| Compound | Symmetry | Case | lab value | Theory | Remark | Cell volume per atom [Å^3/atom] |
|---|---|---|---|---|---|---|
| Ba4 Co1 | Fdd2 | - | - | DFT-PBEsol | - | 45.5 |
| Al1 Hf1 Ni1 Pd1 | P6_3mc | - | - | optPBE-vdW | - | 15.9 |
| Ag5Au2 | C2/m | +1% biaxial strain in the (100) plane | - | EAM (force field) | - | 17.1 |
| Ag1 S3 Sn1 Tl1 | Cmcm | -1.6% biaxial strain in the (001) plane | - | DFT-PBEsol | - | 22.0 |
| Mo4 Nb1 W2 | C2/m | at 4 GPa | - | SOGGA | - | 15.4 |
| C19H14F6N2 | P-1 | - | volume = 10.38 Å³/atom (90 K, diffraction) | HSE06+D3 | - | 10.2 |
| KGdTe2 | R-3m | +1.5% uniaxial strain along [1-100] | unstrained KGdTe2 (R-3m): volume = 35.66 Å³/atom (diffraction) | DFT-PBEsol | - | 35.1 |
| Cd1 Pd2 | P6_3/mmc | - | - | SCAN+rVV10 | - | 16.2 |
| Li2 Mg1 S4 Si1 | Ama2 | - | - | DFT-PBEsol | - | 20.0 |
| ScHfMn4 | P4/mmm | - | - | PET-OMat-S (machine-learned potential) | - | 14.1 |
| Au2 V1 | Cmcm | - | volume = 15.93 Å³/atom (diffraction) | DFT-HSE06 | doubtful | 17.0 |
| Ba1 Bi1 Sb1 Zn1 | I4/mmm | - | - | DFT-HSE06 | - | 31.3 |
| In1 Ru2 Y3 | P4/mmm | -1% uniaxial strain along [100] | - | PET-MAD-S 1.6 (machine-learned potential) | - | 21.6 |
| Si2 Ti1 W1 | Pmn2_1 | -2.4% biaxial strain in the (010) plane | - | DFT-PBEsol | - | 13.9 |
| Li4Hf2Se5S | Pm | - | - | DFT-PBEsol | - | 19.6 |
| CO2 | Pnma | - | CO2 (Pa-3): volume = 14.82 Å³/atom (150 K, diffraction) | HSE06+D3 | doubtful: two programs disagree under rVV10 | 15.3 |
| Ga2 Ti1 | Cmmm | +2.4% uniaxial strain along [010] | - | DFT-PBEsol | - | 15.4 |
| Ge1 Ir1 Sr2 | R3m | - | - | TM | - | 32.1 |
| C1 Si4 Sn1 | P3m1 | -1% biaxial strain in the (0001) plane | - | r²SCAN+rVV10 | - | 17.8 |
| ScInSi2O7 | Imma | -2% biaxial strain in the (001) plane | - | DFT-PBEsol | - | 9.1 |
| PbHgS2 | I-42d | - | - | DFT-r2SCAN | - | 27.0 |
| Fe3Se4 | Fd-3m | - | Fe3Se4 (C2/m): volume = 17.70 Å³/atom (diffraction) | DFT-r2SCAN | not the ground state | 20.3 |
| Co1 Ga5 Y1 | P4/mmm | +0.75% biaxial strain in the (001) plane | - | MACE-MPA-0 (machine-learned potential) | - | 17.6 |
| Pb2SnO4 | I4/mmm | at 3 GPa | - | vdW-DF-cx | - | 15.2 |
| As1 Bi2 Cu6 N1 | Fm-3m | - | - | DFT-r2SCAN | - | 16.5 |
| MgHF | Ima2 | - | - | DFT-HSE06 | - | 10.6 |
| Te4 Ti5 | I4/m | - | volume = 21.65 Å³/atom (diffraction) | DFT-r2SCAN | - | 21.7 |
| Cu2YMnSe4 | I-42m | - | - | DFT-PBEsol | - | 23.4 |
| F6 Nb1 Pb1 | Fm-3m | - | - | DFT-PBEsol | - | 21.6 |
| Al1 Co1 | Pnma | - | - | PET-OMat-S (machine-learned potential) | - | 12.1 |
| Mg4ZnSeTe4 | Cm | +0.75% biaxial strain in the (001) plane | - | DFT-PBEsol | - | 30.9 |
| Al2 Mo1 Nb1 Ti1 | P-1 | +2% uniaxial strain along [001] | - | DFT-PBEsol | - | 15.9 |